r2SCAN run on LaIrSbO6 [P-31m] finished: atomic volume = 14.1 Å3/atom
PET-MAD-S 1.6 (machine-learned potential) run on Au2NiSn [R3m] finished: atomic volume = 18.5 Å3/atom
PBEsol run on Pt2Al3 [P-3m1], +1% uniaxial strain along [11-20] finished: atomic volume = 15.9 Å3/atom
HSE06+D3 run on CH6BF4N3 [R3m], pressurized to 2 GPa (remark: doubtful: the pseudopotential, basis or grid may have caused an error) finished: atomic volume = 8.2 Å3/atom; vs experimental value: CH6BF4N3 (R3m) at ambient pressure: volume 9.73 Å³/atom (diffraction)
SCAN+rVV10 run on Ga6NP5 [P3m1], -0.5% biaxial strain in the (0001) plane finished: atomic volume = 18.5 Å3/atom
r2SCAN run on NiAl3 [P63/mmc] finished: atomic volume = 14.1 Å3/atom
r2SCAN run on InGa3BAs5 [R3m] finished: atomic volume = 22.1 Å3/atom
PBEsol run on Ti2Nb5 [C2/m] finished: atomic volume = 17.2 Å3/atom
r2SCAN+D3(BJ) run on C4H6O2Te2 [P-1] finished: atomic volume = 13.1 Å3/atom
MACE-MPA-0 (machine-learned potential) run on GaNbO4 [C2/m], ε_biax = +3% in the (001) plane finished: atomic volume = 13.5 Å3/atom; vs experimental value: unstrained GaNbO4 (C2): volume 12.59 Å³/atom (diffraction)
PBEsol run on tetragonal TiIr finished: atomic volume = 14.6 Å3/atom; vs experimental value: volume 15.21 Å³/atom (diffraction)
HSE06 run on Ca4Ni4Si3Ge [R3] finished: atomic volume = 19.2 Å3/atom
BEEF-vdW run on CoNiAl [I4mm] finished: atomic volume = 11.8 Å3/atom
PBEsol run on Co5PdAl6 [Cmmm] finished: atomic volume = 11.8 Å3/atom
rev-vdW-DF2 run on Zr2WReS8 [Pmm2] finished: atomic volume = 19.7 Å3/atom
optB86b-vdW run on Hf2Ti3CN4 [I4mm] finished: atomic volume = 10.5 Å3/atom